[PBEsol] Fr₂CdH₄ in I4/mmm: bulk modulus K = 16 GPa
[PET-OMat-S (machine-learned potential)] KNaCa₂Cl₂Br₄ in Amm2: isotropic aggregate VS = 1.465 km/s, Debye temperature (elastic) = 156.4 K
[r2SCAN] KTlTeSe₄ in Cm, +2.4% biaxial strain in the (001) plane: calculated VBM–CBM gap = 1.01 eV
[r2SCAN] Ag₄Sn₂SeS₃Te₂ in P1: average electron effective mass = 0.08 m₀
[r2SCAN] Heusler Co₂MnGa, +2% biaxial strain in the (111) plane: magnetic moment = 1.15 μB per atom; vs experimental value: unstrained Co2MnGa (L21 full Heusler (Cu2MnAl type), Fm-3m): saturation moment per atom = 1.012 μB (magnetometry)
[SOGGA11] CsRbOsO₂F₄ in Cm, +3% biaxial strain in the (001) plane, other dimensions held: total energy per atom referenced to zero strain = 3.147 meV/atom, mean biaxial stress (tension positive) = 1.153 GPa
[DD-PBE0] Ba2ZnF6 in P-3m1: calculated VBM–CBM gap = 10.83 eV
[MACE-MPA-0 (machine-learned potential)] hafnium disilicide in P6₂22 (remark: without LO-TO splitting): highest optical phonon frequency at Γ = 295 cm-1
[MACE-MPA-0 (machine-learned potential)] TiMo₂Ir in F-43m: bulk modulus K = 256 GPa
[HSEsol] ε-FeSi-type nickel monosilicide, -3% biaxial strain in the (001) plane: lowest optical phonon frequency at Γ (imaginary shown as negative) = 98.94 cm-1
[PET-MAD-S 1.6+D3(BJ) (machine-learned potential)] SrPdF₆ in R-3: ΔEf = -2.56 eV atom⁻¹
[MACE-MPA-0 (machine-learned potential)] dimolybdenum nitride in R-3m (remark: without LO-TO splitting): highest optical phonon frequency at Γ = 497 cm-1
[rVV10] LuSbI₆ in C2 (remark: without LO-TO splitting): highest optical phonon frequency at Γ = 152 cm-1
[OFR2] PbZn₃SSe₃ in Pmm2: average electron effective mass = 0.28 m₀
[LDA] TaW2MoP4 in Amm2: cell volume per atom = 14.3 Å³ per atom
[MS-B86bl] MnLi₅ in Cmmm, on the lattice of MnPt5: calculated VBM–CBM gap = 0.00 eV
[HSE06] Pb3SnS4 in R-3m, at 4 GPa: calculated VBM–CBM gap = 0.22 eV
[MS0] TiRu₃ in P6₃/mmc: density of states N(E) averaged over approximately EF ± 0.2 eV = 1.152 states/eV per atom
[HSE06] WMoPt₂ in P4/mmm: bulk modulus K = 317 GPa
[PBEsol] zinc indium selenide in P-42m (remark: doubtful): mean clamped-ion dielectric constant = 8.298, directionally averaged long-wavelength refractive index = 2.881; vs experimental value: ZnIn2Se4 (I-4): electronic permittivity = 6.84 (film, nanostructure, transmittance and reflectance)
[HISS] TiTaCu₂ in P2/m: cell volume per atom = 15.0 Å³ per atom
[PBEsol] PdRh₂Zn in I-4m2: resistivity ρ at 300 K = 30.6 uOhm cm
[PBEsol] niobium diphosphide in C2/m: cell volume per atom = 15.6 Å³ per atom
[AM05+SOC] ScMoV₄ in F-43m, on the lattice of ScMoCr4: calculated VBM–CBM gap = 0.00 eV
[HSE06] BaGa₂Ge₂ in I4/mmm, on the lattice of BaSn2Ge2: density of states N(E) averaged over approximately EF ± 0.2 eV = 0.595 states/eV per atom
[MACE-MPA-0 (machine-learned potential)] NaDyS2 in R-3m, -1% biaxial strain in the (11-20) plane (remark: without LO-TO splitting): highest optical phonon frequency at Γ = 265 cm-1
[r2SCAN] Al₃P₂As in I-4m2: lowest optical phonon frequency at Γ (imaginary shown as negative) = 117.3 cm-1, κl,avg (300 K) = 55.38 W/m·K, phonon thermal conductivity perpendicular to the c-axis at room temperature = 63.26 W/m·K, isotopically pure lattice thermal conductivity κ_pure at room temperature, averaged over x, y and z = 55.38 W/m·K
[r2SCAN] ZnFeP₂O₇ in P1: calculated density = 4.009 g/cm³, mean nearest-neighbour distance = 1.604 Å, cell parameter a = 4.527 Å, c-axis length = 5.589 Å, average bond length from Fe to its 6 closest atoms = 2.184 Å, average bond length from Zn to its 6 closest atoms = 2.169 Å
[rVV10] SbBr3 in P-1, at 1 GPa: cell volume per atom = 32.3 Å³ per atom; vs experimental value: SbBr3 (P212121) at ambient pressure: volume = 34.39 Å³/atom (diffraction)
[PBEsol] zircon-type lutetium vanadate in I4₁/amd, at 6 GPa: calculated VBM–CBM gap = 2.95 eV; vs experimental value: LuVO4 (I41/amd) at ambient pressure: band gap = 3.79 eV (normal-incidence reflectance maximum)
[HSE06+D3(BJ)] Hf₃SSe₄Te in P3m1, +1% uniaxial strain along [11-20]: calculated VBM–CBM gap = 0.00 eV
[PBEsol] La2Zr3Zn2 in R3m: cell volume per atom = 23.6 Å³ per atom